Simulation summary

crystal & space group & system & method & remark & ionization energy [eV] & experiment \\
\hline
As2Se3 & C2/m & sheet, 2 layers & r2SCAN+rVV10 & - & 5.32 & - \\
zinc-blende Si$_{0.5}$Sn$_{0.5}$(110) surface & - & 6.4 Å film, hydrogen-capped & HSE06@PBE & - & 5.06 & - \\
SnGe$_2$C$_3$(010) surface & Imm2 & 20.0 Å film, hydrogen-capped & DFT-PBEsol & - & 4.22 & - \\
zinc tin trioxide(001) surface & C2/m & 5.9 Å film & HSE06@PBE & - & 8.97 & - \\
rhombohedral germanium(II) telluride(11$\bar{2}$0) surface & - & 10.4 Å film & DFT (r2SCAN) & - & 4.80 & - \\
magnesium antimonate(100) surface & P4$_2$/mnm & 4.7 Å film & MS2 & - & 8.28 & - \\
ordered InTe$_{0.5}$Se$_{0.5}$ & Cm & atomically thin sheet, 2 layers & DFT (LDA) & - & 5.51 & - \\
rock-salt caesium fluoride(110) surface & - & 8.4 Å film & DFT (LDA) & - & 5.51 & - \\
cesium barium iodide (CsBaI$_3$) & Pnma & (001) facet, 10.1 Å film & PBEsol+D3(BJ) & - & 5.55 & - \\
magnesium cadmium oxide (Mg$_2$CdO$_3$) & Immm & (010) facet, 6.7 Å film & HSE06@PBE & - & 6.22 & - \\
wurtzite cadmium monosulfide(10$\bar{1}$0) surface & - & 14.6 Å film & DFT-PBE & - & 5.94 & CdS (P63mc): ionisation energy = 7.26 eV (photoemission) \\
wurtzite gallium monoarsenide(11$\bar{2}$0) surface & P6$_3$mc & 6.0 Å film & HSE06@PBE & - & 5.68 & GaAs (F-43m): ionisation energy = 5.47 eV (vacuum-cleaved surface) \\
manganese nickel chloride (MnNi$_2$Cl$_6$) & C2/m & atomically thin sheet, 2 layers & rev-vdW-DF2 & - & 6.27 & - \\
ordered BiSbTe$_{2.5}$Se$_{0.5}$ & - & atomically thin sheet & LAK & doubtful & 5.44 & - \\
La2ScAlO6 & R-3 & (11-20) surface, 11.1 Å film & DFT (r2SCAN) & - & 6.18 & - \\
ordered Ge$_{0.5}$Si$_{0.5}$CrSe$_3$ & - & In-for-Si substitution (In$_{Si}$) in a sheet, 1 in 4 & DFT (LDA) & doubtful & 5.66 & - \\
AlGa$_2$As$_2$Sb(100) surface & I$\bar{4}$m2 & 8.4 Å film & DFT (r2SCAN) & - & 5.02 & - \\
β-NaFeO2-type lithium selenoindate(010) surface & - & 12.6 Å film & DFT (r2SCAN) & - & 6.31 & - \\
Al$_2$CS(11$\bar{2}$0) surface & R3m & 3.5 Å film & DFT-PBE & - & 4.89 & - \\
chalcopyrite copper indium selenide(110) surface & I$\bar{4}$2d & 8.2 Å film & DFT (r2SCAN) & - & 5.16 & CuInSe2 (I-42d): ionisation energy = 5.65 eV (single crystal, (011) face, photoelectron spectroscopy) \\
sodium bismuth tetrafluoride(11$\bar{2}$0) surface & R$\bar{3}$m & 6.0 Å film & DFT-PBE & - & 6.20 & - \\
CdHgSe2 & P3m1 & (11-20) surface, 6.5 Å film & DFT-PBEsol & - & 5.67 & - \\
CdPbSeTe(11$\bar{2}$0) surface & R3m & 4.4 Å film & DFT-PBE & - & 5.23 & - \\
ilmenite-type LiTaO3 & R-3 & (11-20) surface, 7.9 Å film & AM05 & - & 6.88 & - \\